{"compound": "In2O3", "space_group": "Pbcn", "method": "PET-OMat-S (machine-learned potential)", "cell volume per atom [Å³/atom]": 12.9, "experimental value": "In2O3 (R-3c): volume 12.61 Å³/atom (diffraction)"}
{"compound": "W3C", "space_group": "Pnma", "system": "-2.4% biaxial strain parallel to (010)", "method": "DFT (PBEsol)", "cell volume per atom [Å³/atom]": 12.6}